Calculated properties

## LuCuO2 (space group P63/mmc), -0.5% biaxial strain in the (10-10) plane
PBEsol results
V/N: 14.2 Å³/atom

## monoclinic SrSn2As2 (space group C2/m, #12)
vdW-DF-cx results
V/N: 27.4 Å³/atom
measured: SrSn2As2 (R3m): volume = 27.27 Å³/atom (diffraction)